Q: What does DFT (PBEsol) give for BeMg3Te3S (Cm)?
A: The enthalpy of formation is -0.82 eV per atom.

Task: estimate the N12 result for BaNa2Sb2Sr (P-4m2, tetragonal).
Answer: elastic modulus C13 13.81 GPa, elastic modulus C33 41.93 GPa, elastic modulus C44 8.62 GPa, ν_VRH 0.299, polycrystalline P-wave velocity 3.183 km s⁻¹ and aggregate shear-wave velocity VS 1.705 km s⁻¹

Task: estimate the DFT-LDA result for cotunnite hafnia (+1.2% (001) biaxial strain).
Answer: total energy per atom referenced to zero strain 3.975 meV atom⁻¹ and avg. in-plane stress (+ = tension) 5.452 GPa

Task: estimate the r2SCAN meta-GGA result for AlCaHfIr2 (I-4m2, tetragonal).
Answer: intrinsic resistivity at 300 K 25.8 uOhm cm

Q: What does SevenNet-0 (machine-learned potential) give for AlCa4Ga2 (R-3m, rhombohedral)?
A: The enthalpy of formation is -0.30 eV per atom.

Task: estimate the DFT (PBEsol) result for Hg4STe3 (P3m1, trigonal).
Answer: Voigt–Reuss–Hill shear modulus 12.99 GPa, E_VRH 35.48 GPa, elastic modulus C11 61.33 GPa, elastic modulus C12 37.94 GPa, elastic modulus C13 30.61 GPa and elastic modulus C33 75.73 GPa

Task: estimate the HSE06 hybrid DFT result for CHfSeZr (P63mc, hexagonal).
Answer: calculated Eg 0.00 eV

Task: estimate the DFT (PBEsol) result for BaBi2CaI2O4 (Amm2, orthorhombic).
Answer: aggregate shear-wave velocity VS 1.805 km s⁻¹ and Debye temperature from elastic wave velocities 211.2 K

Q: What does DFT (PBEsol) give for GaNbO4 (I-4) (+1% uniaxial strain along [110])?
A: The cell volume per atom is 25.0 Å³/atom.
Experiment gives unstrained GaNbO4 (C2) a volume of 12.59 Å³/atom (diffraction).

Q: What does r2SCAN-L give for Ru2VZn (Fm-3m, cubic) (under 10 GPa pressure)?
A: The cell volume per atom is 13.0 Å³/atom.

Task: estimate the HSE06 hybrid DFT result for scheelite lutetium niobate (remark: doubtful: two programs disagree under PBEsol).
Answer: enthalpy of formation -3.31 eV per atom

Q: What does HSE06 hybrid DFT give for Pb4S3Se2Sn (Imm2, orthorhombic) (-2% (100) biaxial strain)?
A: The cell volume per atom is 26.6 Å³/atom.